{"formula": "Al2CuInO5", "sg": "P3m1", "xc": "r2SCAN+rVV10", "magnetization M [Bohr magnetons per atom]": 0.01}
{"formula": "oxygen", "sg": "Cmcm", "xc": "rev-vdW-DF2", "mean atomic volume [A^3/atom]": 12.2}
{"formula": "C7H4BrNSe", "sg": "P21", "xc": "MS1", "calculated band gap [eV]": 2.52}
{"formula": "TiIrCoCu", "sg": "F-43m", "xc": "LDA", "mean atomic volume [A^3/atom]": 12.4}
{"formula": "Cr4Mg2CAs", "sg": "P-3m1", "xc": "HISS", "density of electronic states g(E) within roughly 0.2 eV on either side of the Fermi level [states/eV per atom]": 0.285, "degree of spin polarisation around EF [%]": -1.09, "maximum atom-resolved spin moment [μ_B]": 4.210}
{"formula": "Sr2Zn2As3", "sg": "C2/m", "measured": "a = 16.212, b = 4.275, c = 11.955 Å (on the paper's own axes)", "xc": "r2SCAN", "lattice parameter a [angstrom]": 16.28, "cell length b [angstrom]": 4.284, "c-axis length [angstrom]": 11.97, "D_calc [g cm⁻³]": 5.241, "avg. NN distance rNN [angstrom]": 2.699, "∠(a, c) of the conventional cell [°]": 126.3}
{"formula": "Ba3ScBi2O9", "sg": "P-3m1", "xc": "r2SCAN", "density of electronic states g(E) within roughly 0.4 eV on either side of the Fermi level [states/eV per atom]": 0.100}
{"formula": "Ti2V2CN3", "sg": "Cmmm", "case": "+1.2% [001] uniaxial strain", "xc": "r2SCAN", "mean atomic volume [A^3/atom]": 9.3}
{"formula": "La2CrCu3P4", "sg": "P-4m2", "xc": "PBEsol", "formation energy from the elements [eV per atom]": -0.71}
{"formula": "wurtzite zinc telluride", "case": "-1% [11-20] uniaxial strain", "measured": "unstrained ZnTe (F-43m): electron mass = 0.13 m_e", "xc": "AM05", "electron band mass [m₀]": 0.09}
{"formula": "Mg2BiPO6", "sg": "Cmcm", "xc": "r2SCAN", "calculated band gap [eV]": 4.27}
{"formula": "GaAlBAs2P", "sg": "P1", "case": "P1 order with 56% unlike pairs", "xc": "HSE06", "D_calc [g cm⁻³]": 4.271, "avg. NN distance rNN [angstrom]": 2.242, "lattice parameter a [angstrom]": 7.399, "cell length b [angstrom]": 7.415, "c-axis length [angstrom]": 8.585}
{"formula": "MoW3Te8", "sg": "Imm2", "case": "-1% biaxial strain in the (010) plane", "xc": "r2SCAN+rVV10", "mean atomic volume [A^3/atom]": 25.4}
{"formula": "Lu3Cu3SeS5", "sg": "P31m", "case": "shear strain of +3% between the [1-100] and [11-20] directions", "xc": "HSE06", "remark": "doubtful: the k-points may have missed a band edge, or a crossing of bands", "calculated band gap [eV]": 2.44}
{"formula": "chromium gallium carbide MAX phase", "case": "(0001) biaxial strain, ε = -3%", "xc": "PBEsol", "density of electronic states g(E) within roughly 0.2 eV on either side of the Fermi level [states/eV per atom]": 0.721, "energy difference ΔE with respect to the unstrained lattice [meV atom⁻¹]": 22.14, "half-trace of the in-plane stress tensor (compression negative) [GPa]": -11.76}
{"formula": "PbRhF6", "sg": "R-3m", "xc": "TM", "magnetization M [Bohr magnetons per atom]": 0.12}
{"formula": "Ti2Co4InAl", "sg": "P4/mmm", "xc": "OFR2", "density of electronic states g(E) within roughly 0.2 eV on either side of the Fermi level [states/eV per atom]": 0.374, "degree of spin polarisation around EF [%]": 92.94, "maximum atom-resolved spin moment [μ_B]": 0.736}
{"formula": "YSiGe", "sg": "P63/mmc", "xc": "PET-OMAD-S (machine-learned potential)", "formation energy from the elements [eV per atom]": -0.58}
{"formula": "Heusler MnCo2Si", "measured": "saturation moment per atom = 1.268 μB (L2_1 full Heusler, 4 K, neutron diffraction)", "xc": "PBEsol", "magnetization M [Bohr magnetons per atom]": 1.25}
{"formula": "C34H20F4O2", "sg": "P-1", "case": "under 3 GPa pressure", "xc": "r2SCAN+rVV10", "calculated band gap [eV]": 1.04}
{"formula": "AlGa3S4I4", "sg": "Cm", "xc": "r2SCAN", "hole effective mass (harmonic mean over directions) [m₀]": 0.784}
{"formula": "C6H5FN2", "sg": "P-1", "case": "under 4 GPa pressure", "xc": "GLLB-SC", "remark": "doubtful", "hole effective mass (harmonic mean over directions) [m₀]": 4.412}
{"formula": "zircon-type LuVO4", "sg": "I41/amd", "case": "-1.5% biaxial strain in the (001) plane", "measured": "unstrained LuVO4 (I41/amd): volume = 12.80 Å³/atom (298 K, diffraction)", "xc": "PET-MAD-S 1.6 (machine-learned potential)", "mean atomic volume [A^3/atom]": 12.5}
{"formula": "VMnFeIn", "sg": "F-43m", "xc": "MACE-MPA-0 (machine-learned potential)", "remark": "without LO-TO splitting", "ω_max(Γ) [cm-1]": 223}